Computed values

1. cubic ZrO2 (Fm-3m), at 9 GPa: PBE0 calculated band gap 5.9 eV [experiment: ZrO2 (cubic fluorite, Fm-3m) at ambient pressure: band gap 5.8 eV (indirect)]
2. ZnCd₃Se₄ (P-43m): WC bulk modulus 58 GPa
3. Pd₃Ni₅ (Pm), under biaxial strain of -1.2% in the (001) plane: SevenNet-0 (machine-learned potential) volume 13 Å³/atom
4. Cd₆SSe₅ (P3m1): PET-MAD-S 1.6 (machine-learned potential) volume 28 Å³/atom
5. LiAg₃ (I4/mmm): AM05 calculated band gap 0.0 eV
6. In₄SSe₅, 2D form: PBE hole mass (harmonic mean over directions) 0.447 m_e
7. Au2Cu (P-3m1), +0.75% biaxial strain in the (0001) plane: r²SCAN+D4 density of states within about 0.2 eV of the Fermi level 0.273 states/eV per atom, mean Fermi velocity 11.98 10⁵ m/s
8. Ga₃BP₃Sb (Pmm2): PET-OMAD-S (machine-learned potential) formation energy -0.2 eV/atom
9. hcp silver (P6₃/mmc), initial structure: hcp: LDA (VWN) density of states within about 0.2 eV of the Fermi level 0.291 states/eV per atom, mean Fermi velocity 12.89 10⁵ m/s
10. In₃Ga₃PAs₅ (Pmm2), [001] axis strained by +1.5%, remaining dimensions unchanged: r2SCAN mean distance to the nearest neighbour 2.500 Å, shortest distance from Ga to its first shell of neighbours 2.409 Å, longest distance from Ga to its first shell of neighbours 2.505 Å
11. Ca2N (R-3m): PBE+D3(BJ) volume 23 Å³/atom [experiment: volume 24.02 Å³/atom (298 K, diffraction)]
12. CaMg₂Br₆, 2D form: PBEsol+D3 electron affinity 2.8 eV
13. Nb₃CS₂ (P-3m1), P = 3 GPa: PET-OMat-S (machine-learned potential) volume 15 Å³/atom
14. Li₄PbO₄ (lithium orthoplumbate) (Cmcm): vdW-DF-cx (remark: doubtful) hole mass (harmonic mean over directions) 1.497 m_e
15. zinc-blende GaAs (F-43m), -2% uniaxial strain along [001]: GW (G0W0@LDA) (remark: doubtful: a single step from semilocal orbitals may not be sound here) calculated smallest direct gap 0.414 eV [experiment: unstrained GaAs (cubic, F-43m): band gap 1.42 eV (direct)]
16. MnFe2 (Fmmm): PBE density of states within about 0.2 eV of the Fermi level 1.148 states/eV per atom, mean Fermi velocity 3.041 10⁵ m/s, spin polarisation near the Fermi level 48.06 %, largest spin moment on one atom 2.150 μB